{"compound": "Zr3V2S2Se8", "space_group": "P3m1", "method": "PBE+D3(BJ)", "lattice constant a [Å]": 3.576, "lattice parameter c [Å]": 29.11, "D_calc [g/cm³]": 5.519, "average distance from each atom to its closest neighbor [Å]": 2.574}
{"compound": "carbon (C)", "space_group": "Fd-3m", "system": "(110) plane strained biaxially by +3%", "method": "GFN1-xTB (tight binding)", "lowest zone-center optical phonon frequency (negative if imaginary) [cm⁻¹]": 1217}
{"compound": "Mg5ZnO6", "space_group": "C2/m", "method": "MACE-MPA-0 (machine-learned potential)", "ΔEf [eV atom⁻¹]": -2.6}
{"compound": "β-silicon carbide", "system": "(001) plane strained biaxially by +0.5%", "method": "GGA-PBEsol", "calculated direct band gap [eV]": 4.425, "expt.": "unstrained SiC (3C, F-43m): smallest direct gap = 6.0 eV (298 K)"}
{"compound": "Zn2Cl3Br", "space_group": "P-6m2", "method": "GGA-PBEsol", "ΔEf [eV atom⁻¹]": -0.9}
{"compound": "ordered Hf0.5Zr0.5VO4", "space_group": "Pm", "method": "GGA-PBE", "net magnetization [μB/atom]": 0.2}
{"compound": "Ge2Bi2Te5", "space_group": "Cm", "system": "(001) plane strained biaxially by +0.8%", "method": "GGA-PBE", "energy relative to the unstrained structure [meV atom⁻¹]": 0.885, "⟨σ∥⟩ (tension positive) [GPa]": 0.599}
{"compound": "Cd2PCl", "space_group": "R-3m", "method": "GGA-PBE", "volume per atom [Å³ per atom]": 23}
{"compound": "MnNiAl2", "space_group": "P4/mmm", "method": "DFT-LDA", "ΔEf [eV atom⁻¹]": -0.4}
{"compound": "zirconium trisulfide (ZrS3)", "space_group": "P21/m", "system": "(001) plane strained biaxially by +1%", "method": "r2SCAN+D3(BJ)", "longest S bond length in the first coordination shell [Å]": 2.744, "out-of-plane strain ε⊥ for the (001) orientation [%]": -0.587}
{"compound": "CoAg", "space_group": "P-6m2", "method": "r2SCAN meta-GGA", "net magnetization [μB/atom]": 0.9}
{"compound": "hcp indium", "method": "GGA-PBE", "volume per atom [Å³ per atom]": 28, "expt.": "In (I4/mmm): volume = 26.02 Å³/atom (diffraction)"}
{"compound": "Pt2Pd", "space_group": "P-3m1", "method": "EAM (force field)", "lowest zone-center optical phonon frequency (negative if imaginary) [cm⁻¹]": 65.49}
{"compound": "K3Re2OBr10", "space_group": "I4/mmm", "method": "DFT-LDA", "calculated electronic band gap [eV]": 0.0}
{"compound": "NaLaHfSnO6", "space_group": "I-4", "system": "+1.6% [110] uniaxial strain", "method": "GGA-PBEsol", "mh* (harmonic average over directions) [mₑ]": 1.728, "energy relative to the unstrained structure [meV atom⁻¹]": 2.258, "uniaxial stress (+ tensile, − compressive) [GPa]": 3.650}
{"compound": "hexagonal-diamond germanium", "system": "(10-10) plane strained biaxially by +2.4%", "method": "PET-OMat-S (machine-learned potential)", "remark": "without LO-TO splitting", "highest Γ-point phonon frequency [cm⁻¹]": 268, "expt.": "unstrained Ge (4-layer polytype, P63/mmc): highest zone-centre phonon = 299 cm⁻¹ (powder, Raman)"}
{"compound": "Fe7CoNi6", "space_group": "P4/mmm", "system": "+2.4% strain along the [001] axis, no transverse cell relaxation", "method": "MACE-MPA-0 (machine-learned potential)", "energy relative to the unstrained structure [meV atom⁻¹]": 5.572, "uniaxial stress (+ tensile, − compressive) [GPa]": 6.433}
{"compound": "Ba2Mn3As2O2", "space_group": "I4/mmm", "system": "on the lattice of Ba2Zn3As2O2", "method": "GGA-PBEsol", "remark": "doubtful", "net magnetization [μB/atom]": 0.8}
{"compound": "VSnSe4", "space_group": "P2/m", "method": "rVV10", "lattice constant a [Å]": 5.870, "unit cell dimension b [Å]": 3.622, "lattice parameter c [Å]": 6.828, "D_calc [g/cm³]": 5.560, "average distance from each atom to its closest neighbor [Å]": 2.582, "conventional unit cell angle β [degrees]": 92.59}
{"compound": "Hf2Te2P", "system": "sheet", "method": "DFT-LDA", "electronic DOS in a window of about ±0.2 eV centered on the Fermi energy [states/eV per atom]": 0.336}
{"compound": "CdCl2", "space_group": "R-3m", "system": "-1% biaxial strain in the (0001) plane", "method": "r2SCAN+D3(BJ)-ATM", "calculated electronic band gap [eV]": 4.2, "expt.": "unstrained CdCl2 (R-3m): band gap = 6.4 eV (single crystal, near-normal-incidence reflectance)"}
{"compound": "In4GaN2As3", "space_group": "R3m", "method": "GGA-PBEsol", "D_calc [g/cm³]": 5.947, "average distance from each atom to its closest neighbor [Å]": 2.353, "lattice constant a [Å]": 3.911, "lattice parameter c [Å]": 49.43, "average nearest-neighbor distance at the 4-coordinate N site [Å]": 2.273}
{"compound": "B3As2Sb", "space_group": "Imm2", "system": "lattice fixed to that of B3P2Sb", "method": "GGA-PBE", "incompressibility [GPa]": 189}
{"compound": "AuScSe2", "space_group": "P3m1", "method": "PET-MAD-S 1.6 (machine-learned potential)", "incompressibility [GPa]": 29}
{"compound": "Mn2Co4GeSb", "space_group": "R-3m", "system": "(0001) plane strained biaxially by -3%", "method": "DFT-LDA", "net magnetization [μB/atom]": 1.2}
{"compound": "AsTaBr8", "space_group": "P2/m", "method": "DFT-LDA", "remark": "doubtful: it includes the strain energy of another functional's geometry", "ΔEf [eV atom⁻¹]": -0.9}
{"compound": "Hf4Zr3N7", "space_group": "R-3m", "method": "GGA-PBEsol", "electronic DOS in a window of about ±0.4 eV centered on the Fermi energy [states/eV per atom]": 0.300}
{"compound": "Be12Ta", "space_group": "I4/mmm", "method": "GGA-PBEsol", "volume per atom [Å³ per atom]": 9}
{"compound": "NaLaHf2S6", "space_group": "Amm2", "method": "MACE-MPA-0 (machine-learned potential)", "volume per atom [Å³ per atom]": 25}
{"compound": "ZrV2SSe5", "space_group": "P3m1", "system": "(0001) plane strained biaxially by -3.6%", "method": "DFT-LDA", "net magnetization [μB/atom]": 0.0}
{"compound": "ordered Sc0.8Al0.2N", "space_group": "R-3m", "method": "MACE-MPA-0 (machine-learned potential)", "volume per atom [Å³ per atom]": 11}
{"compound": "ordered Ba0.5Sr0.5HfO3", "space_group": "Imm2", "system": "[100]–[010] shear strain: +3.38%", "method": "r2SCAN meta-GGA", "average distance from each atom to its closest neighbor [Å]": 2.193, "distance from strontium to the closest atom in its first coordination shell [Å]": 2.627, "longest Sr bond length in the first coordination shell [Å]": 2.753}